Computed values

Q: What does BEEF-vdW give for TiAlCu3 [R3m] (57% unlike-species pairs, R3m ordering)?
A: The magnetic moment per atom is 0.06 Bohr magnetons per atom.

Task: estimate the r²SCAN result for Pd6AlBi [Amm2].
Answer: mean density of states in a window of roughly ±0.4 eV centred on E_F 0.421 states/eV per atom

Task: estimate the revTPSS result for Mg6Ag2Ga [P-3m1].
Answer: mean density of states in a window of roughly ±0.2 eV centred on E_F 0.294 states/eV per atom

Q: What does DD-r²SCANH+SOC give for Mg2Pb4I11Br [Pm]?
A: The calculated band gap E_g is 2.72 eV.

Q: What does GGA-PBEsol give for MoOs3 [Pmmn] (on the lattice of CrOs3)?
A: The mean density of states in a window of roughly ±0.2 eV centred on E_F is 0.705 states/eV per atom.

Q: What does rVV10 give for C4H9NO4S [Pc]?
A: The average volume per atom is 9.4 A^3/atom.
In the lab, it shows a volume of 9.66 Å³/atom (133 K, diffraction).

Q: What does HSE give for YRh2GaSi [P4/nmm]?
A: The lowest ω_opt(Γ) (< 0 if imaginary) is 71.99 cm⁻¹.

Task: estimate the r²SCAN result for Cd2In3MnS8 [R-3m] (on the lattice of Mg2In3MnS8).
Answer: mean density of states in a window of roughly ±0.4 eV centred on E_F 0.142 states/eV per atom, spin polarization near E_F 99.80 % and largest on-site spin moment 3.918 μ_B

Q: What does DD-RSH-CAM give for C4H3F2N [Pbca]?
A: The calculated band gap E_g is 6.78 eV.

Task: estimate the GGA-PBEsol result for KSeO4 [P-1] (ε_[100] = +1.5%, uniaxial).
Answer: electron effective mass m* 1.41 m0

Task: estimate the r²SCAN result for CaSb2VO6 [R3].
Answer: largest on-site spin moment 1.000 μ_B

Q: What does r²SCAN give for ordered In0.5Ga0.5Sb [P4/mmm]?
A: The E_form is 0.04 eV per atom.

Task: estimate the GGA-PBEsol result for HfAlGe [Cmcm].
Answer: mean density of states in a window of roughly ±0.2 eV centred on E_F 0.432 states/eV per atom

Task: estimate the r²SCAN+rVV10 result for Y2CI2 [P-3m1] (remark: doubtful: it includes the strain energy of another functional's geometry).
Answer: E_form -1.40 eV per atom

Task: estimate the r²SCAN result for C26H8F4N4S2 [P21/c] (remark: doubtful: the result may have an error that comes from the set-up or the analysis).
Answer: hole effective mass (harmonic mean over directions) 4.436 m0

Task: estimate the GGA-PBEsol result for Ir4Bi4TeS3 [R3].
Answer: average volume per atom 20.3 A^3/atom

Task: estimate the r²SCAN result for Pb3CdSeTe3 [Cm] (+3% equibiaxial strain in (001)) (remark: doubtful).
Answer: hole effective mass (harmonic mean over directions) 0.280 m0

Task: estimate the TASK result for Rb3K2LiAs2 [R-3m] (constrained to the Rb3K2LiSb2 lattice).
Answer: electron effective mass m* 0.28 m0

Q: What does GGA-PBEsol give for Fe2CoCuB4 [Imm2] (ε_[100] = -2.4%, uniaxial)?
A: The average volume per atom is 7.8 A^3/atom.

Q: What does SevenNet-0 (machine-learned potential) give for Cs4SrCaMg2Bi4 [P1] (remark: doubtful: it relaxed to a cell whose proportions differ from the given one's by over 8%)?
A: The average volume per atom is 44.5 A^3/atom.

Q: What does r²SCAN+D3(BJ) give for CdGa2SiO6 [P-6m2]?
A: The average volume per atom is 11.5 A^3/atom.

Task: estimate the DFT-LDA result for Ta4Nb5 [I4/mmm] (remark: doubtful: it includes the strain energy of another functional's geometry).
Answer: E_form 0.02 eV per atom

Task: estimate the r²SCAN result for UCoGa [P-62m] (+2.4% equibiaxial strain in (0001)) (remark: doubtful).
Answer: magnetic moment per atom 0.52 Bohr magnetons per atom
In experiments on unstrained UCoGa (P-62m), the saturation moment per atom is 0.2167 μB (spontaneous magnetization).

Q: What does r²SCAN give for Y4In2O [P21/m] (+2% biaxial strain in the (001) plane)?
A: The maximum distance from Y to its first-shell neighbors is 2.225 Å and the relative change in the (001) interplanar spacing is -1.718 %.

Q: What does GGA-PBEsol give for W3CrB4 [Imm2] (-1.5% uniaxial strain along [100])?
A: The mean density of states in a window of roughly ±0.2 eV centred on E_F is 0.430 states/eV per atom, the energy relative to the unstrained structure is 3.359 meV atom⁻¹ and the uniaxial tensile stress (negative in compression) is -7.137 GPa.

Q: What does GGA-PBEsol give for NbW5Mo2 [P4/mmm]?
A: The average volume per atom is 15.8 A^3/atom.

Task: estimate the LAK result for Os2Sb2TeS [P-1] (-2.4% uniaxial strain along [010]).
Answer: calculated band gap E_g 0.92 eV

Q: What does GGA-PBEsol give for Ni8CuRhAl10 [I4/mmm] (+4.5% equibiaxial strain in (001))?
A: The mean density of states in a window of roughly ±0.4 eV centred on E_F is 0.423 states/eV per atom, the energy relative to the unstrained structure is 24.94 meV atom⁻¹ and the average in-plane stress (tensile positive) is 7.736 GPa.

Q: What does r²SCAN give for CsAuZnSe2 [Cmme]?
A: The average volume per atom is 29.3 A^3/atom.

Q: What does DFT-LDA give for CaNiBr6 [R-3]?
A: The E_form is -1.14 eV per atom.

Q: What does GGA-PBEsol give for GdNiO2 [P4/mmm]?
A: The average volume per atom is 11.5 A^3/atom.

Q: What does SevenNet-0 (machine-learned potential) give for Ni4CuSn [C2/m]?
A: The lowest ω_opt(Γ) (< 0 if imaginary) is 105.6 cm⁻¹.